{"compound": "tetragonal BaNiPF", "space_group": "P4/nmm", "system": "-1.6% biaxial strain in the (001) plane", "method": "r²SCAN", "length of lattice vector a [Å]": 4.001, "length of lattice vector c [Å]": 9.209, "ρ [g/cm^3]": 5.543, "mean distance to the closest neighbouring atom [Å]": 2.423, "shortest P–neighbor distance in the first coordination shell [Å]": 2.246, "distance from P to its farthest first-shell neighbor [Å]": 2.246}
{"compound": "tetragonal Ti8CuRuRh2", "space_group": "I4/mmm", "method": "PET-MAD-S 1.6 (machine-learned potential)", "Voigt–Reuss–Hill shear modulus [GPa]": 65.14, "VRH Young's modulus [GPa]": 168.6, "elastic constant C11 [GPa]": 231.1, "elastic constant C12 [GPa]": 94.16, "elastic constant C13 [GPa]": 102.0, "elastic constant C33 [GPa]": 179.4}
{"compound": "monoclinic WMoSi2", "space_group": "P21/m", "method": "PET-OMat-S (machine-learned potential)", "lowest zone-centre optic mode frequency (negative when imaginary) [1/cm]": 128.8}
{"compound": "monoclinic CuAgGa2Br8", "space_group": "C2", "method": "HSE", "bulk modulus K [GPa]": 6}
{"compound": "rhombohedral ZnAl4Sb4S", "space_group": "R3m", "method": "r²SCAN", "cell volume per atom [Å³/atom]": 27.7}
{"compound": "tetragonal YAgGa2Al", "space_group": "I-4m2", "method": "TM", "formation energy [eV per atom]": -0.50}
{"compound": "Ta3Cu", "space_group": "Pm-3n", "method": "PET-OMAD-S (machine-learned potential)", "bulk modulus K [GPa]": 177}
{"compound": "CuBS2", "space_group": "I-42d", "system": "+3% biaxial strain in the (110) plane", "method": "GW (G0W0@HSE06)", "calculated lowest direct bandgap [eV]": 2.912, "observed": "CuBS2 (I-42d): optical gap 3.61 eV (at an unstated temperature, by diffuse reflectance, on a powder)"}
{"compound": "hexagonal Ag5Sn", "space_group": "P-62m", "method": "GGA-PBEsol", "cell volume per atom [Å³/atom]": 17.6}
{"compound": "rhombohedral Ba2LuBiO6", "space_group": "R-3", "method": "GGA-PBEsol", "ε(0)": 26.4}
{"compound": "tetragonal Ca2MnO2Cl2", "space_group": "I4/mmm", "method": "HSE", "remark": "doubtful", "calculated energy gap [eV]": 1.16}
{"compound": "orthorhombic Sb2Ga2PAs3", "space_group": "Pmm2", "method": "r2SCAN+SOC", "cell volume per atom [Å³/atom]": 27.0}
{"compound": "MgGeN2", "space_group": "R-3m", "method": "r²SCAN", "hole effective mass (harmonic mean over directions) [m_e]": 0.995}
{"compound": "PdInO2", "space_group": "P63/mmc", "method": "MS2", "remark": "doubtful: it includes the strain energy of another functional's geometry", "formation energy [eV per atom]": -1.00}
{"compound": "rhombohedral In2Al5As6P", "space_group": "R3m", "method": "r²SCAN", "formation energy [eV per atom]": -0.55}
{"compound": "tetragonal Sr3PbTe4", "space_group": "P4/mmm", "method": "SevenNet-0 (machine-learned potential)", "Voigt–Reuss–Hill shear modulus [GPa]": 15.54, "VRH Young's modulus [GPa]": 39.92, "elastic constant C11 [GPa]": 52.30, "elastic constant C12 [GPa]": 30.26, "elastic constant C13 [GPa]": 11.96, "elastic constant C33 [GPa]": 64.67}
{"compound": "Ti3Cu", "space_group": "Fm-3m", "method": "HSE", "maximum local spin moment [μB]": 1.725, "Poisson's ratio from the Hill-averaged bulk and shear moduli": 0.290}
{"compound": "monoclinic CsRbLi2HfSe4", "space_group": "P2", "method": "HSE", "calculated energy gap [eV]": 3.55}
{"compound": "orthorhombic CsKAuSb", "space_group": "Ama2", "method": "r²SCAN", "largest normal-mode wavenumber at the simulation cell's Brillouin-zone center [1/cm]": 173.8}
{"compound": "SnHf2SiO8", "space_group": "C2/m", "method": "PET-OMat-S (machine-learned potential)", "lowest zone-centre optic mode frequency (negative when imaginary) [1/cm]": 68.27, "mean phonon thermal conductivity κph at a temperature of 300 K [W/(m·K)]": 8.137, "isotopically pure lattice thermal conductivity κ_pure at 300 K, averaged over x, y and z [W/(m·K)]": 8.196}
{"compound": "full-Heusler TiRu2Sn", "method": "HSE", "calculated lowest direct bandgap [eV]": 0.751}
{"compound": "Cu2ZnSnSeTe3", "space_group": "Cm", "system": "+2% biaxial strain in the (001) plane", "method": "HSEsol", "remark": "doubtful", "calculated lowest direct bandgap [eV]": 0.487}
{"compound": "rhombohedral GaAlPAs", "space_group": "R3m", "system": "-3% uniaxial strain along [0001]", "method": "SCAN0", "cell volume per atom [Å³/atom]": 20.8}
{"compound": "rhombohedral lanthanum ferrite", "space_group": "R-3c", "system": "+2.4% biaxial strain in the (0001) plane", "method": "AM05", "DOS near EF (about ±0.2 eV) [states/eV per atom]": 0.567, "near-EF spin polarization [%]": -51.89, "maximum local spin moment [μB]": 3.336, "observed": "unstrained LaFeO3 (orthorhombic perovskite, Pnma): ordered moment 4.6 μB (for Fe)"}
{"compound": "orthorhombic Nb2ZnGa5", "space_group": "Cmmm", "system": "on the lattice of Hf2ZnGa5", "method": "r²SCAN", "DOS near EF (about ±0.2 eV) [states/eV per atom]": 0.276}
{"compound": "monoclinic AgPbBr3", "space_group": "Pm", "method": "r2SCAN+rVV10", "formation energy [eV per atom]": -0.91}
{"compound": "monoclinic Li2PbSnS2Se2", "space_group": "C2", "method": "r²SCAN", "remark": "doubtful", "hole effective mass (harmonic mean over directions) [m_e]": 0.572}
{"compound": "2H-YCuO2", "space_group": "P63/mmc", "system": "+2.4% shear strain between [11-20] and [1-100]", "method": "r²SCAN", "E_strain [meV atom⁻¹]": 1.688, "τ [GPa]": 1.472}
{"compound": "tetragonal CaSnN2", "space_group": "I-42d", "method": "GGA-PBEsol", "remark": "without LO-TO splitting", "highest phonon wavenumber at q = 0 (without LO–TO splitting) [1/cm]": 646}
{"compound": "rhombohedral InAlO3", "space_group": "R3c", "method": "GGA-PBEsol", "ΘD (elastic) [K]": 619.8}
{"compound": "tetragonal LaLuCu2O2Te2", "space_group": "P4mm", "method": "GGA-PBEsol", "cell volume per atom [Å³/atom]": 18.6}
{"compound": "monoclinic La4SnGe3", "space_group": "Cm", "system": "-1% biaxial strain in the (010) plane", "method": "GGA-PBEsol", "DOS near EF (about ±0.2 eV) [states/eV per atom]": 0.887, "E_strain [meV atom⁻¹]": 2.545, "average of the two in-plane principal stresses (tension taken as positive) [GPa]": -1.409}